DFT results

With vdW-DF-C09, we obtain for KLaZr2O6 (#225) a computed band gap of 2.48 eV. With PBE0@PBE, we obtain for sodium carbide (#142) a computed band gap of 5.37 eV. With PBE, we obtain for Ga4TeSeS2 (Fmm2) a computed band gap of 0.00 eV. Calculations on scandium niobate (#115) with PW91 yield a computed band gap of 1.88 eV. In experiments on ScNbO4 (monoclinic wolframite-type, P2/c), the band gap is 4.8 eV (powder, UV-vis diffuse reflectance). Calculations on MgO (Fm-3m) (-0.8% biaxial strain in the (111) plane) with GW (G₀W₀@PBE) yield a computed band gap of 7.03 eV. Experimentally, unstrained MgO (Fm-3m) has a band gap of 7.67 eV (ground-state structure, not zinc-blende; at Γ). Calculations on PdNi3Ge2Si2 (#6) ((100) biaxial strain, ε = +0.8%) with PBE+rVV10L yield a computed band gap of 0.00 eV. With PBE, we obtain for La4PdNiO8 (#12) (remark: not the ground state) a computed band gap of 0.00 eV. Calculations on R-Nb2O5 (C2/m) (+2% uniaxial strain along [100]) with GW (G₀W₀@PBE) yield a computed band gap of 3.53 eV. In experiments on unstrained Nb2O5 (phase not stated), the band gap is 3.4 eV (approximate). Calculations on V3Mn3Sn2 (Amm2) (+1.6% biaxial strain in the (001) plane) with LDA (remark: doubtful) yield a computed band gap of 0.00 eV. With PBEsol, we obtain for Li2Mg2CO (#160) (at 6 gigapascals) a computed band gap of 0.00 eV. With r2SCAN, we obtain for silver oxide (#225) (at the lattice parameters of Na2O) a computed band gap of 0.00 eV. Measurements on unstrained Ag2O (Pn-3m) find a band gap of 1.2 eV. Calculations on Ge2Si9C (#156) (+1.6% biaxial strain parallel to (0001), zero out-of-plane strain) with PBE+D3 yield a computed band gap of 0.00 eV. With PBE, we obtain for In3GaO6 (R3) (+2% biaxial strain in the (0001) plane) a computed band gap of 1.17 eV. Calculations on ordered Hf0.5Ti0.5O2 (#11) with GLLB-SC yield a computed band gap of 4.90 eV. Experiment gives Hf0.5Ti0.5O2 (orthorhombic, Pbcn) an optical gap of 3.42 eV (nanostructure, nanocrystalline sputtered film, allowed indirect transition, optical transmission). Calculations on InAl3N4 (Cm) (+3% uniaxial strain along [010]) with HSE06@PBE yield a computed band gap of 3.50 eV. With HSE06@PBE, we obtain for InGaAlN3 (P3m1) (-1.5% biaxial strain in the (0001) plane) a computed band gap of 1.79 eV. With PBE, we obtain for PtPdAu6 (P4/mmm) (+2.4% biaxial strain in the (001) plane) a computed band gap of 0.00 eV. With LDA, we obtain for AgSb2Au (Cmmm) (at 1.5 GPa) a computed band gap of 0.00 eV. Calculations on MoV3O8 (Cm) with LDA yield a computed band gap of 0.00 eV. With HSE06@PBE, we obtain for α-germanium selenide (#62) a computed band gap of 1.14 eV. Experiment gives GeSe (Pnma) a band gap of 1.1 eV (orthorhombic distorted rocksalt). With LDA, we obtain for calcium digermanide (#65) a computed band gap of 0.00 eV. Calculations on rutile iridium oxide with MS2 yield a computed band gap of 0.00 eV. As measured, it has a band gap of 0 eV (rutile, metallic, no gap). With r2SCAN, we obtain for ordered Ga0.5Al0.5N (#156) a computed band gap of 3.38 eV. With GW (G₀W₀@PBE), we obtain for SnSiGe2O8 (#2) a computed band gap of 3.95 eV. With PBE0@PBE, we obtain for Tl2Al2SO3 (#166) (at the lattice parameters of Cs2Al2SO3) a computed band gap of 3.14 eV. Calculations on minrecordite CaZnC2O6 with GW (G₀W₀@PBEsol) yield a computed band gap of 6.84 eV. Calculations on scheelite lutetium orthovanadate with HSE06 yield a computed band gap of 4.08 eV. When LuVO4 (I41/amd) is measured, the band gap is 3.79 eV (normal-incidence reflectance maximum). With PBEsol, we obtain for Co3NiCu3Hg (#187) (at the lattice parameters of Co3NiCu3Zn) a computed band gap of 0.00 eV. With HSE06@PBE, we obtain for GeSi3 (R3m) a computed band gap of 1.08 eV. With PBE, we obtain for an ultrathin sheet of TiSeTe a computed band gap of 0.00 eV. With PBEsol, we obtain for La2FeAlO6 (#123) (at 5 gigapascals) a computed band gap of 0.00 eV. With PBE, we obtain for YbMg2SbBi (#156) (-1.5% strain applied along the [0001] axis) (remark: 4f levels left out) a computed band gap of 0.53 eV.